formula	space group	theory	Mn²⁺ emission energy [eV]
colquiriite-type CaF6GaLi	-	a hybrid's calculation of manganese's light (HSE06 ΔSCF on r2SCAN+U's structure, scaled to measurement)	2.432
Ca2P2S6	C2/m	a hybrid's calculation of manganese's light (HSE06 ΔSCF on r2SCAN+U's structure, scaled to measurement)	1.556
Mg2ZnS3	Cc	a hybrid's calculation of manganese's light (HSE06 ΔSCF on r2SCAN+U's structure, scaled to measurement)	2.177
Mg3S2Se	Cc	a hybrid's calculation of manganese's light (HSE06 ΔSCF on r2SCAN+U's structure, scaled to measurement)	2.215